{"compound": "trigonal PdPt₂F₉", "space_group": "P321", "method": "PET-MAD-S 1.6 (machine-learned potential)", "atomic volume [Å³/atom]": 14.2}
{"compound": "Sr2AgGe2", "space_group": "C2/m", "method": "r²SCAN+D3(BJ)", "atomic volume [Å³/atom]": 26.1}
{"compound": "orthorhombic YNiIn₂", "space_group": "Cmcm", "method": "r²SCAN+rVV10", "atomic volume [Å³/atom]": 20.3, "measured": "volume 20.52 Å³/atom (diffraction)"}
{"compound": "tetragonal Pd₁₀ZnCuBi₂", "space_group": "I4/mmm", "method": "PBEsol", "atomic volume [Å³/atom]": 16.6}
{"compound": "monoclinic Nb₈BC₃", "space_group": "C2/m", "method": "r²SCAN", "atomic volume [Å³/atom]": 14.2}
{"compound": "monoclinic PdAu₃Al", "space_group": "C2/m", "method": "PBEsol", "atomic volume [Å³/atom]": 16.0}
{"compound": "tetragonal ordered MgS₀.₅Se₀.₅", "space_group": "I-42d", "method": "r²SCAN", "atomic volume [Å³/atom]": 24.4}
{"compound": "monoclinic Ta₃WC₄", "space_group": "C2/m", "method": "HSE06", "atomic volume [Å³/atom]": 10.8}
{"compound": "tetragonal NaFeP", "space_group": "P4/nmm", "method": "PET-OMat-S (machine-learned potential)", "atomic volume [Å³/atom]": 16.1}
{"compound": "tetragonal IrPdZnSn", "space_group": "I-4m2", "method": "SevenNet-0 (machine-learned potential)", "atomic volume [Å³/atom]": 16.0}
{"compound": "NbRuNiAl", "space_group": "I-4m2", "method": "PBEsol", "atomic volume [Å³/atom]": 13.8}
{"compound": "tetragonal LuAlHF₅", "space_group": "I4mm", "method": "PBEsol+D3(BJ)", "atomic volume [Å³/atom]": 14.9}